tetragonal KMgSb (space group P4/nmm)
functional: DFT-PBEsol
density: 3.274 g/cm³
mean distance to the nearest neighbour: 3.141 Å
lattice constant a: 4.782 Å
lattice constant c: 8.213 Å
mean distance from the Mg site to its 4 nearest neighbours: 2.915 Å
experimental value: a = 4.812, c = 8.202 Å (diffraction)

double perovskite Ba2LuTaO6
functional: DFT-HSE06
density: 8.188 g/cm³
mean distance to the nearest neighbour: 2.206 Å
lattice constant a: 8.384 Å
mean distance from the Ta site to its 6 nearest neighbours: 1.990 Å
experimental value: a = 8.376 Å (diffraction)

tetragonal Ni6AlAs (space group P4/mmm)
functional: DFT-r2SCAN
density: 8.549 g/cm³
mean distance to the nearest neighbour: 2.491 Å
lattice constant a: 3.523 Å
lattice constant c: 7.107 Å
mean distance from the Al site to its 12 nearest neighbours: 2.500 Å

rhombohedral ZrTeH2 (space group R3m)
functional: DFT-HSE06
density: 6.569 g/cm³
mean distance to the nearest neighbour: 2.253 Å
lattice constant a: 3.591 Å
lattice constant c: 15.00 Å
mean distance from the Te site to its 14 nearest neighbours: 3.080 Å

triclinic MgGa2Te3Se (space group P1)
functional: DFT-PBEsol
density: 4.976 g/cm³
mean distance to the nearest neighbour: 2.541 Å
lattice constant a: 5.999 Å
lattice constant b: 6.078 Å
lattice constant c: 7.084 Å
mean distance from Te to its 3 nearest neighbours: 2.685 Å

trigonal Sr2SCl2 (space group P-3m1)
functional: HSE06+D3
density: 3.112 g/cm³
mean distance to the nearest neighbour: 2.912 Å
lattice constant a: 4.367 Å
lattice constant c: 8.986 Å
mean distance from the Sr site to its 6 nearest neighbours: 2.963 Å

cubic ZrWTi2 (space group Fm-3m)
functional: DFT-r2SCAN
density: 8.741 g/cm³
mean distance to the nearest neighbour: 2.839 Å
lattice constant a: 6.556 Å
mean distance from the Ti site to its 8 nearest neighbours: 2.839 Å

BeCdSi2P4 (space group I-4)
functional: DFT-r2SCAN
density: 3.310 g/cm³
mean distance to the nearest neighbour: 2.270 Å
lattice constant a: 5.375 Å
lattice constant c: 10.47 Å
mean distance from Si to its 4 nearest neighbours: 2.263 Å

tetragonal BePbCd2S4 (space group I-42m)
functional: DFT-HSE06
density: 4.979 g/cm³
mean distance to the nearest neighbour: 2.323 Å
lattice constant a: 6.023 Å
lattice constant c: 10.47 Å
mean distance from Cd to its 4 nearest neighbours: 2.557 Å

Mg5Se2Te3 (space group I-4m2)
functional: DFT-r2SCAN
density: 3.596 g/cm³
mean distance to the nearest neighbour: 2.693 Å
lattice constant a: 4.444 Å
lattice constant c: 30.98 Å
mean distance from the Mg site to its 4 nearest neighbours: 2.711 Å

cubic Ta3VPt4Al4 (space group P-43m)
functional: DFT-HSE06
density: 11.52 g/cm³
mean distance to the nearest neighbour: 2.577 Å
lattice constant a: 5.979 Å
mean distance from Ta to its 4 nearest neighbours: 2.601 Å
mean distance from V to its 4 nearest neighbours: 2.554 Å

trigonal Sr3Hf2PbO9 (space group P-3m1)
functional: DFT-r2SCAN
density: 7.513 g/cm³
mean distance to the nearest neighbour: 2.232 Å
lattice constant a: 5.869 Å
lattice constant c: 7.193 Å
mean distance from the Sr site to its 12 nearest neighbours: 2.936 Å

tetragonal AlP (space group P42/mnm)
functional: DFT-r2SCAN
density: 2.247 g/cm³
mean distance to the nearest neighbour: 2.352 Å
lattice constant a: 6.634 Å
lattice constant c: 3.894 Å
mean distance from the P site to its 4 nearest neighbours: 2.369 Å
experimental value: AlP (cubic, F-43m): density 2.4 g/cm³ (300 K)

orthorhombic Hf3TeSe (space group Cmcm)
functional: r2SCAN+D3(BJ)
density: 10.52 g/cm³
mean distance to the nearest neighbour: 2.779 Å
lattice constant a: 5.082 Å
lattice constant b: 18.09 Å
lattice constant c: 5.094 Å
mean distance from Te to its 5 nearest neighbours: 2.928 Å

rhombohedral Mg2InN (space group R-3m)
functional: DFT-r2SCAN
density: 4.340 g/cm³
mean distance to the nearest neighbour: 2.393 Å
lattice constant a: 3.215 Å
lattice constant c: 22.76 Å
mean distance from the In site to its 12 nearest neighbours: 3.274 Å

rhombohedral SrAg2Se2 (space group R-3m)
functional: DFT-HSE06
density: 6.243 g/cm³
mean distance to the nearest neighbour: 2.773 Å
lattice constant a: 4.366 Å
lattice constant c: 22.30 Å
shortest distance from Ag to another atom: 2.689 Å

monoclinic K3RbAg2Sb2 (space group Pm)
functional: DFT-r2SCAN
density: 3.900 g/cm³
mean distance to the nearest neighbour: 3.155 Å
lattice constant a: 6.625 Å
lattice constant b: 6.327 Å
lattice constant c: 6.918 Å
β of the conventional cell: 103.6 °

CsCl-type ZrCo
functional: DFT-r2SCAN
remark: not the ground state
density: 7.542 g/cm³
mean distance to the nearest neighbour: 2.779 Å
lattice constant a: 3.209 Å
mean distance from the Zr site to its 8 nearest neighbours: 2.779 Å
experimental value: density 7.7 g/cm³, a = 3.197 Å (B2)

HgPbSe2 (space group P-4m2)
functional: DFT-r2SCAN
density: 6.800 g/cm³
mean distance to the nearest neighbour: 2.763 Å
mean distance from Hg to its 4 nearest neighbours: 2.701 Å
mean distance from Pb to its 4 nearest neighbours: 2.951 Å

monoclinic BaIn2Te2Se2 (space group C2)
functional: DFT-HSE06
density: 5.256 g/cm³
mean distance to the nearest neighbour: 2.794 Å
lattice constant a: 10.61 Å
lattice constant b: 8.438 Å
lattice constant c: 6.942 Å
β of the conventional cell: 127.5 °

tetragonal Mg4Cd3O7 (space group I4/mmm)
functional: DFT-r2SCAN
density: 5.778 g/cm³
mean distance to the nearest neighbour: 2.109 Å
lattice constant a: 3.172 Å
lattice constant c: 31.22 Å
mean distance from the Cd site to its 6 nearest neighbours: 2.313 Å

trigonal BaTiTa2O8 (space group P-3m1)
functional: DFT-HSE06
density: 5.489 g/cm³
mean distance to the nearest neighbour: 1.922 Å
lattice constant a: 5.767 Å
lattice constant c: 7.091 Å
mean distance from the Ta site to its 4 nearest neighbours: 1.842 Å

monoclinic VTaC (space group P21/m)
functional: DFT-r2SCAN
density: 10.86 g/cm³
mean distance to the nearest neighbour: 2.087 Å
lattice constant a: 4.775 Å
lattice constant b: 3.011 Å
lattice constant c: 5.188 Å
β of the conventional cell: 91.08 °

orthorhombic AlTiZnGa (space group Pmmm)
functional: DFT-r2SCAN
density: 5.854 g/cm³
mean distance to the nearest neighbour: 2.747 Å
lattice constant a: 3.863 Å
lattice constant b: 3.907 Å
lattice constant c: 3.945 Å
mean distance from the Al site to its 12 nearest neighbours: 2.761 Å

MgCdZn2Te2S2 (space group P2)
functional: DFT-r2SCAN
density: 4.643 g/cm³
mean distance to the nearest neighbour: 2.490 Å
lattice constant a: 5.937 Å
lattice constant b: 5.872 Å
lattice constant c: 6.020 Å
β of the conventional cell: 90.09 °

tetragonal Y2HfP3 (space group I4/mmm)
functional: DFT-r2SCAN
density: 5.936 g/cm³
mean distance to the nearest neighbour: 2.695 Å
lattice constant a: 3.905 Å
lattice constant c: 16.48 Å
mean distance from the P site to its 6 nearest neighbours: 2.757 Å

orthorhombic Fe2Zn2OSe3 (space group C222)
functional: DFT-PBEsol
density: 5.697 g/cm³
mean distance to the nearest neighbour: 2.221 Å
lattice constant a: 5.145 Å
lattice constant b: 5.164 Å
lattice constant c: 10.87 Å
mean distance from the Se site to its 4 nearest neighbours: 2.367 Å

cubic MgCd3O4 (space group P-43m)
functional: DFT-r2SCAN
density: 5.819 g/cm³
mean distance to the nearest neighbour: 2.063 Å
lattice constant a: 4.952 Å
mean distance from the O site to its 4 nearest neighbours: 2.148 Å

rhombohedral CuBr3 (space group R-3m)
functional: DFT-r2SCAN
density: 4.785 g/cm³
mean distance to the nearest neighbour: 2.630 Å
lattice constant a: 3.895 Å
lattice constant c: 24.04 Å
mean distance from the Cu site to its 6 nearest neighbours: 2.637 Å

monoclinic Sr2AgAuO4 (space group C2/m)
functional: DFT-r2SCAN
density: 7.223 g/cm³
mean distance to the nearest neighbour: 2.156 Å
lattice constant a: 7.072 Å
lattice constant b: 9.836 Å
lattice constant c: 3.597 Å
β of the conventional cell: 90.76 °

cubic ZnTiIrGa (space group F-43m)
functional: DFT-HSE06
density: 10.85 g/cm³
mean distance to the nearest neighbour: 2.652 Å
lattice constant a: 6.123 Å
mean distance from the Zn site to its 8 nearest neighbours: 2.652 Å

rhombohedral TiTaCN (space group R-3m)
functional: DFT-r2SCAN
density: 10.16 g/cm³
mean distance to the nearest neighbour: 2.167 Å
lattice constant a: 3.083 Å
lattice constant c: 30.36 Å
mean distance from the Ta site to its 6 nearest neighbours: 2.193 Å